DFT results

Q: What does PBE+D3(BJ) give for ZnMgSi2O6 (C2/c, monoclinic) (remark: doubtful: it includes the strain energy of another functional's geometry)?
A: The formation energy is -2.53 eV/atom.

Q: What does HSE06@PBE give for a (0001)-oriented surface of β-Ge3N4 (4.7 Å thick film)?
A: The theoretical band gap is 1.34 eV.

Task: estimate the PET-MAD-S 1.6 (machine-learned potential) result for a neutral carbon vacancy defect (site 1 of 3) in ZrHf4C5 (R-3m, rhombohedral) (vs. pure elements, 30 atoms/cell).
Answer: formation energy 1.16 eV

Q: What does HSEsol give for phosphorus on the oxygen site (next to 2 Hf and 1 Ti) in TiZrHf2O8 (P-4m2, tetragonal) (sublattice concentration 1/16) (remark: doubtful)?
A: The net spin moment of the cell is 0.500 μB and the largest spin moment on one atom is 0.149 μB.

Q: What does LDA (VWN) give for a (11-20)-oriented surface of Zn2CaSb2 (P-3m1, trigonal) (8.8 Å thick film) (remark: doubtful: it includes the strain energy of another functional's geometry)?
A: The surface energy is 0.62 J/m2.

Task: estimate the revPBE result for SnPt3 (R-3m, rhombohedral).
Answer: density of states within about 0.4 eV of the Fermi level 0.307 states/eV per atom

Q: What does PET-OMat-S+D3(BJ) (machine-learned potential) give for P substituting for S (site 1 of 4) in W3MoS8 (Pmm2) (1 in 16)?
A: The substitution energy is 1.52 eV.

Q: What does DFT (PBEsol) give for LiZnP (F-43m) (remark: doubtful)?
A: The mean electronic relative permittivity is 10.01 and the long-wavelength refractive index (mean over directions) is 3.164.

Q: What does DFT (PBEsol) give for platinum on the copper site in Cu2CaSrSb2 (P-3m1, trigonal) (sublattice concentration 1/8) (remark: doubtful: it includes the strain energy of another functional's geometry)?
A: The substitution energy is -0.75 eV.

Q: What does MACE-MPA-0 (machine-learned potential) give for SnPbFeTaO6 (F-43m) (remark: not the ground state)?
A: The volume is 13.2 Å³/atom.

Measurements on Sb2Se3 (Pnma) find a formation enthalpy of -30.5 kcal/mol (298 K, high-temperature calorimetry).
Q: What does PBE+D3(BJ) give for Sb2Se3 (Pnma, orthorhombic)?
A: The formation energy is -0.27 eV/atom.

Measurements on bulk Ni2SrAs2 (I4/mmm) find a band gap of 0 eV (a metal, no gap).
Task: estimate the DFT (PBEsol) result for a (101)-oriented surface of Ni2SrAs2 (I4/mmm, tetragonal) (3.8 Å thick film) (remark: doubtful: the gap is so narrow that the bands may be crossed or inverted).
Answer: theoretical band gap 0.11 eV

Experimentally, Ti2O3 (R-3c) has a work function of 3.9 eV (single crystal, (10-12) face, UHV cleaved).
Task: estimate the AM05 result for a (001)-oriented surface of Th2S3-type Ti2O3 (4.1 Å thick film).
Answer: work function 3.45 eV

Q: What does DFT (PBEsol) give for Sn4GeC3 (P-43m, cubic)?
A: The volume is 18.6 Å³/atom.

Task: estimate the MACE-MPA-0 (machine-learned potential) result for Sn3SiGe2O12 (P2, monoclinic).
Answer: formation energy -1.83 eV/atom

Q: What does PET-MAD-S 1.6 (machine-learned potential) give for HgCs2Te2 (Pbam, orthorhombic)?
A: The volume is 49.1 Å³/atom.

Task: estimate the revPBE result for phosphorus on the nitrogen site (site 3 of 4) in Mo3Ta3N4 (P4mm, tetragonal) (x_P = 25%).
Answer: density of states within about 0.4 eV of the Fermi level 0.462 states/eV per atom

As measured, HfLi2N2 (P-3m1) has a = 3.253, c = 5.457 Å (hexagonal).
Task: estimate the DFT (PBE) result for HfLi2N2 (P-3m1, trigonal).
Answer: lattice constant a 3.256 Å, lattice constant c 5.464 Å, density 7.296 g/cm³, mean distance to the nearest neighbour 2.107 Å and shortest distance between two atoms 2.075 Å

Task: estimate the DFT (PBE) result for a (0001)-oriented surface of Co2Ru (P-3m1, trigonal) (18.7 Å thick film).
Answer: work function 4.95 eV

Task: estimate the MACE-MPA-0 (machine-learned potential) result for boron on the nitrogen site (next to 6 Zr) in Zr3HfN4 (Pm-3m, cubic) (sublattice concentration 1/16).
Answer: substitution energy 1.45 eV

Task: estimate the DFT (PBEsol) result for PbSn3Se4 (Pm-3m, cubic).
Answer: lattice constant a 5.994 Å

Q: What does DFT (PBEsol) give for AlIn4P3As2 (R3m, rhombohedral)?
A: The lattice constant a is 4.155 Å and the lattice constant c is 50.95 Å.

Task: estimate the HSEsol result for Bi substituting for Ti in a sheet of ZrTiP2Cl2 (1 in 6) (remark: doubtful).
Answer: theoretical widest gap near the Fermi level 0.722 eV

Task: estimate the DFT (PBEsol) result for Ge2BiSb3Te8 (Cm, monoclinic).
Answer: mean distance from Te to its 2 nearest neighbours 2.915 Å

Task: estimate the DFT (PBE) result for the (100) surface of TaTiSi2 (Cmmm) (3.6 Å film).
Answer: theoretical band gap 0.00 eV

Experiment gives bulk InS (Pnnm) a band gap of 1.9 eV (single crystal, 300 K, optical measurements).
Task: estimate the revPBE+D3(BJ) result for a sheet of InS (R3m) (2 layers).
Answer: theoretical band gap 1.39 eV

Task: estimate the DFT (PBE) result for a neutral S vacancy (site 2 of 2) in Cd3SSeTe (P3m1) (36-atom cell).
Answer: mean outward shift of the defect site's first shell of neighbours 0.080 Å and largest shift of a host atom 0.842 Å

Q: What does DFT (r2SCAN) give for PtSeTe (P3m1) (remark: doubtful: it includes the strain energy of another functional's geometry)?
A: The formation energy is -0.42 eV/atom.

Task: estimate the DFT (r2SCAN) result for the (001) surface of ZrTi4N5 (Immm) (22.9 Å film).
Answer: work function 2.90 eV

Q: What does PBE+D3 give for a (110)-oriented surface of tetragonal SiS2 (9.5 Å thick film)?
A: The electron affinity is 4.33 eV.

Task: estimate the HSE06@PBE result for InLiAsCl (R3m, rhombohedral).
Answer: theoretical widest gap near the Fermi level 1.565 eV and theoretical gap between filled and empty levels 1.565 eV

Task: estimate the DFT (PBEsol) result for a (11-20)-oriented surface of SnNaP (P6_3mc, hexagonal) (5.9 Å thick film).
Answer: electron affinity 2.93 eV